First-principles data

PtZnO3 [R-3, rhombohedral] was studied in the RPA on the rivals' mixture (on r2SCAN's orbitals), where its energy above the rivals' mixture by the RPA equals 39 meV per atom.
CrCuO4 [Cmcm, orthorhombic] was studied in HSE06, on the structure from r2SCAN+U, where its electronic permittivity equals 4.37.
Within r2SCAN, BiCuOSe [P4/nmm] is found to have a bulk modulus of 86 GPa. When it is measured, the bulk modulus is 83 GPa (powder, synchrotron XRD in diamond anvil cell).
Within r2SCAN+rVV10, Cu2InBSe4 [I-4] is found to have a density of 5.81 g/cm³, an energy above competing phases of 44 meV/atom and a cohesive energy of 3.84 eV/atom.